With r2SCAN+rVV10, we obtain for Ge2TeSe in R-3m a K$_0$ of 59 GPa. Measurements on Ge2TeSe (alloy, R3m) find a bulk modulus of 43 GPa (synchrotron powder XRD in a diamond anvil cell).
With r2SCAN+rVV10, we obtain for NaCl-type YTe a K$_0$ of 69 GPa. Measurements on YTe (Fm-3m) find a bulk modulus of 67 GPa (powder, high-pressure energy-dispersive XRD).